Simulation summary

tetragonal LaOBiS2
functional: HSE06@PBE
theoretical VBM–CBM gap: 1.27 eV
experimental value: band gap = 1.1 eV (layered BiS2-type, ceramic, 300 K, ultraviolet photoemission)

Br4 Co1 Ni1 in No. 12, sheet, layer count 1
functional: rev-vdW-DF2
maximum site-projected spin moment: 2.375 Bohr magnetons

In1 Ir1 Li2 in No. 216, neutral antisite In on the Li sublattice (next to 4 Ir and 4 Li), 32-atom supercell
functional: PBEsol
density of electronic states g(E) within roughly 0.4 eV on either side of the Fermi level: 0.335 states/eV per atom

C2 Si1 Ti1 in No. 156
functional: PET-OMAD-S+D3(BJ) (machine-learned potential)
minimum optical phonon frequency ω_min at the Γ point (imaginary modes negative): 95.46 cm-1

ordered SnS1.5Se0.5 in No. 46, Sn-site Sb (next to 5 S and 1 Se), sublattice concentration 1/8
functional: PBE
cell length a: 7.614 Å
lattice parameter b: 10.65 Å
c: 7.519 Å
average bond length at the dopant site (6 nearest neighbors): 2.687 Å
relative variation of the volume per atom: 0.228 %

rock-salt PbSe, (110) face, thickness t = 10.7 Å
functional: RPBE
remark: doubtful: it includes the strain energy of another functional's geometry
γ_surf: 0.29 J/m2

Re1 S1 Te1 in No. 216, (001) face, thickness t = 10.2 Å
functional: PBE
E_vac − E_F: 4.63 eV

S8 Sn3 W1 in No. 166, neutral native S interstitial, 24-atom supercell
functional: PBE
largest host-atom relaxation distance: 1.049 Å